DFT results

Formula  Symmetry  System  Functional  Remark  V/N [Å³ per atom]  observed
Xe  Fm-3m, #225  -  r2SCAN+D3(BJ)  -  61.2  -
D019 WCo3  -  biaxially strained by -2.4% in the (0001) plane  r²SCAN  doubtful  11.0  unstrained WCo3 (P63/mmc): volume = 11.69 Å³/atom (diffraction)
MnTiVO4  Cm, #8  biaxially strained by +0.8% in the (010) plane  PBEsol  -  10.3  -
PbH3Br  Cmc21, #36  at p = 2.5 GPa  rVV10  -  16.8  -
Pd2GeSi  P21, #4  -  vdW-DF3-opt1  doubtful: it relaxed to a cell whose proportions differ from the given one's by over 8%  15.2  -
coesite (SiO2)  C2/c, #15  uniaxial strain ∥ [001]: -1.6%  non-SCC DFTB (tight binding)  -  10.9  unstrained SiO2 (C2/c): volume = 12.71 Å³/atom (diffraction)
Ti2W10Al3Cu  Fmm2, #42  -  r²SCAN  -  15.3  -
Ta5Ag3  C2/m, #12  -  PBEsol  -  17.3  -
MoCo3Si5  I-4m2  -  LDA  -  12.8  -
stannite-type CuMn2InSe4  -  uniaxial strain ∥ [110]: +0.5%  PBEsol  -  23.5  -
ZrPd2Ga  Fm-3m, #225  -  PBEsol  -  16.1  -
Cu2GaAlS4  I-4, #82  uniaxial strain ∥ [110]: -1.5%  PBEsol  -  18.1  -